{"compound": "GeNb2O6", "space_group": "C2/c", "method": "r2SCAN meta-GGA", "remark": "has imaginary modes", "lowest phonon frequency ω_min (imaginary shown as negative) [cm⁻¹]": -116, "largest phonon frequency in the Brillouin zone [cm⁻¹]": 933, "maximum ωLO(Γ) [cm⁻¹]": 928}
{"compound": "CeRuPO", "space_group": "P4/nmm", "method": "r2SCAN meta-GGA", "magnetic moment per atom [μ_B/atom]": 0.18, "observed": "saturation moment per atom 0.1075 μB (tetragonal ZrCuSiAs type, single crystal, along c, 2 K, SQUID magnetization)"}
{"compound": "LaPS4", "space_group": "I4_1/acd", "method": "r²SCAN+rVV10", "largest phonon frequency in the Brillouin zone [cm⁻¹]": 589, "mean phonon frequency [cm⁻¹]": 250, "Debye temperature θD from the average phonon frequency [K]": 479, "largest gap in the vibrational density of states (VDOS) [cm⁻¹]": 126, "vibrational zero-point energy [meV/atom]": 46.4, "specific heat at constant volume at 298 K [kJ/(kg K)]": 0.432}
{"compound": "CaTiO3 (calcium titanate)", "space_group": "Cmcm", "system": "conduction electrons", "method": "HSE06 + SOC", "Seebeck coefficient (1e+18 cm⁻³ doping, 900 K) [μV K⁻¹]": -744, "Seebeck coefficient (1e+19 cm⁻³ doping, 900 K) [μV K⁻¹]": -546, "Seebeck coefficient (1e+20 cm⁻³ doping, 900 K) [μV K⁻¹]": -350, "Seebeck coefficient (1e+21 cm⁻³ doping, 900 K) [μV K⁻¹]": -171}